DFT results

carborundum (Imm2), at 10 GPa | optB88-vdW | computed smallest direct gap: 1.834 eV; vs experiment: SiC (cubic, F-43m) at ambient pressure: smallest direct gap 6.0 eV (300 K)
CsRb₂KS₂ (P-4m2), +3.6% uniaxial strain along [100] | HSE | computed smallest direct gap: 2.887 eV
GaBP₂ (P-4m2), at 4 GPa | HSE | computed smallest direct gap: 1.378 eV
chlorine(V) fluoride (Cmc2₁) | GW (G0W0 from r2SCAN) | computed smallest direct gap: 7.880 eV
Ca₂IrH₅ (I4mm), on the lattice of Sr2IrH5 | r2SCAN+rVV10 | computed smallest direct gap: 0.993 eV
InAl₃P₃N (P3m1) | r2SCAN50 | computed smallest direct gap: 2.414 eV
Ruddlesden–Popper Cs₂PbCl₂I₂ | r²SCAN | computed smallest direct gap: 2.825 eV; vs experiment: optical gap 3.01 eV (diffuse reflectance)
NaBeP (P-6m2) | TPSSh | computed smallest direct gap: 2.273 eV
InAl3As2Sb2 (R3m), -1.5% biaxial strain in the (0001) plane | mTASK | computed smallest direct gap: 1.689 eV
silicon dioxide (C2) | HSE | computed smallest direct gap: 7.463 eV; vs experiment: SiO2 (P42/mnm): optical gap 8.75 eV (single crystal, 290 K, optical absorption threshold)
In₂Ga₃AlN₆ (P3m1) | HSE | computed smallest direct gap: 1.844 eV
Rb3NbSeTe3 (R3m), +2.4% biaxial strain in the (0001) plane | evGW0@r2SCAN | computed smallest direct gap: 3.009 eV
Cd₂STe (P-4m2), +3.6% uniaxial strain along [100], other dimensions held | LDA | computed smallest direct gap: 0.252 eV
InMoO₄F (C2/m), -1.5% uniaxial strain along [001] | DD-r2SCANH | computed smallest direct gap: 7.486 eV
PbGe₂SSeTe (I4mm) | HSE | computed smallest direct gap: 0.944 eV
Rb₂ZrCl₂I₄ (C2/m), +1% biaxial strain in the (001) plane | DD-r2SCANH+SOC | computed smallest direct gap: 4.089 eV